Crystal & Symmetry & Case & Functional & Remark & Result & experiment \\
\hline
N4 Nb2 Ta1 Zr1 & P-6m2, No. 187 & +3% strain along [0001], no Poisson relaxation & rev-vdW-DF2 & - & DOS near E_F (about ±0.2 eV) 0.234 states/eV per atom; energy difference ΔE with respect to the unstrained lattice 18.32 meV/atom; σ (uniaxial, tension positive) 17.15 GPa & - \\
In3GaTe4 & - & sheet, -1.5% biaxial strain in its plane & HSE06 & - & electron affinity χ 3.73 eV & - \\
ordered In₀.₂Al₀.₈P & R3m, No. 160 & -3% strain along [0001], no Poisson relaxation & SevenNet-l3i5 (machine-learned potential) & - & energy difference ΔE with respect to the unstrained lattice 9.691 meV/atom; σ (uniaxial, tension positive) -4.798 GPa & - \\
6R-tantalum disulphide & - & starting from R3m structure 2 & PBE+D3(BJ) & - & volume 18.5 A^3/atom & TaS2 (Fmm2): volume = 35.06 Å³/atom (diffraction) \\
Ge1 Mg2 N4 Si1 & Pc, No. 7 & +1.6% uniaxial deformation along [100] & HSE06@PBE & - & calculated E_g (direct) 4.900 eV & - \\
strontium carbonate (SrCO₃) & Pnma, No. 62 & - & PBEsol+D3 & - & hole effective mass (harmonic mean over directions) 2.463 m₀ & - \\
H1 I2 Mg1 Na1 & P2/m, No. 10 & - & PBEsol & - & theoretical density 3.918 g/cm³; mean NN distance 2.635 angstrom; cell length a 3.866 angstrom; b lattice parameter 4.077 angstrom; length of lattice vector c 8.125 angstrom; lattice angle β of the conventional cell 90.39 ° & - \\
Nb1 O6 Sn1 Sr2 & P4/mmm, No. 123 & - & TPSS & - & DOS near E_F (about ±0.2 eV) 0.329 states/eV per atom & - \\
fcc nickel & - & - & r2SCAN & - & DOS near E_F (about ±0.2 eV) 1.316 states/eV per atom; mean carrier speed at the Fermi energy 3.353 10⁵ m/s; spin polarization near the Fermi level -78.21 %; polycrystalline shear modulus in the Voigt-Reuss-Hill approximation 105.7 GPa; aggregate Young's modulus Y (VRH) 272.8 GPa; elastic tensor component C11 306.7 GPa & shear modulus = 76 GPa (typical value), Young's modulus = 207 GPa (bulk), C11 = 250 GPa (298 K) \\
RuBi2 & Pnnm & - & rVV10 & doubtful: it includes the strain energy of another functional's geometry & enthalpy of formation 0.17 eV/atom & - \\
In2AlN2Sb & P3m1 & - & PBEsol & - & volume 18.3 A^3/atom & - \\
Hf1 O6 Sr2 Zr1 & P4/mmm, No. 123 & 6 GPa & LDA & - & volume 13.2 A^3/atom & - \\
Li3Co4O4F3 & I4/mmm & +2% biaxial strain in the (001) plane, other dimensions held & PBE & - & calculated energy band gap 0.00 eV & - \\
4H-germanium & P6₃/mmc, No. 194 & +2.4% (0001) biaxial strain & Tersoff (force field) & - & minimum optical phonon frequency ω_min at the Γ point (imaginary modes negative) 71.84 cm⁻¹ & - \\
ordered GaSe₀.₅S₀.₅ & - & two-dimensional (2D) nanosheet & PBEsol & - & calculated E_g (direct) 2.378 eV & - \\
Se1 Te1 V1 & - & two-dimensional (2D) nanosheet, lattice parameters set to MoSeTe values & PW91 & - & max. atomic spin moment m_s 0.915 Bohr magnetons & - \\
ordered W₀.₅Mo₀.₅Al₅ & P312, No. 149 & - & BLYP & - & DOS near E_F (about ±0.4 eV) 0.180 states/eV per atom & - \\
zinc-blende boron monophosphide & F-43m, No. 216 & -3% uniaxial deformation along [110] & GFN1-xTB (tight binding) & - & volume 11.7 A^3/atom & unstrained BP (F-43m): volume = 11.77 Å³/atom (diffraction) \\
HfTi3Si4 & Pm & -4.5% biaxial strain in the (001) plane & PBEsol & - & DOS near E_F (about ±0.2 eV) 0.335 states/eV per atom & - \\
MgHgZnTe3 & Imm2 & +2% uniaxial strain along [010], other dimensions held & PET-OMAD-S (machine-learned potential) & - & energy difference ΔE with respect to the unstrained lattice 2.558 meV/atom; σ (uniaxial, tension positive) 1.283 GPa & - \\
Co6 Nb2 Ni3 V1 & P6₃mc, No. 186 & - & PBE & - & volume 12.2 A^3/atom & - \\
Cs2 F7 Mn1 Rb1 & P4/mbm, No. 127 & - & PBE+U & - & enthalpy of formation -2.90 eV/atom & - \\
ordered AgCl₀.₅Br₀.₅ & P4/mmm, No. 123 & - & PBE & - & theoretical density 5.839 g/cm³; mean NN distance 2.852 angstrom & - \\
Al1 Ga2 In3 Sb6 & P31m, No. 157 & - & PBE & without LO-TO splitting & highest optical phonon frequency at Γ 280 cm⁻¹ & - \\
Ca1 Cu3 O12 Pt4 & Im-3, No. 204 & - & MACE-MPA-0 (machine-learned potential) & - & enthalpy of formation -0.89 eV/atom & - \\
perovskite rubidium trifluoromanganate & Pm-3m, No. 221 & - & HSEsol & - & calculated energy band gap 5.33 eV & - \\
Cs2 F6 Pd1 & Fm-3m, No. 225 & +2% strain along [111], no Poisson relaxation & PET-OMAD-S (machine-learned potential) & - & energy difference ΔE with respect to the unstrained lattice 0.621 meV/atom; σ (uniaxial, tension positive) 0.471 GPa & - \\
nickel(II) metavanadate (NiV₂O₆) & - & two-dimensional (2D) nanosheet & PBEsol & - & magnetic moment 0.22 μ_B/atom & - \\
barium calcium tungsten oxide (Ba₂CaWO₆) & I4/m, No. 87 & - & PBEsol & - & CBM effective mass 0.81 m₀ & - \\
ordered Sn₀.₅Ge₀.₅ & P6₃/mmc, No. 194 & - & rev-vdW-DF2 & doubtful: it relaxed to a cell whose proportions differ from the given one's by over 8% & DOS near E_F (about ±0.2 eV) 0.587 states/eV per atom; mean carrier speed at the Fermi energy 9.763 10⁵ m/s; polycrystalline shear modulus in the Voigt-Reuss-Hill approximation 14.25 GPa; aggregate Young's modulus Y (VRH) 38.99 GPa; ΔE relative to the WZ phase 117.3 meV/atom; VRH Poisson's ratio 0.368 & - \\
Lu1 O7 Si2 Y1 & C2/c, No. 15 & - & MACE-MPA-0 (machine-learned potential) & - & speed of sound (shear waves, polycrystal) 3.574 km s⁻¹; Debye temperature Θ_D from the average sound velocity 504.9 K & - \\
Al1 B4 Ta1 & Pmmm, No. 47 & - & LAK & - & volume 8.9 A^3/atom & - \\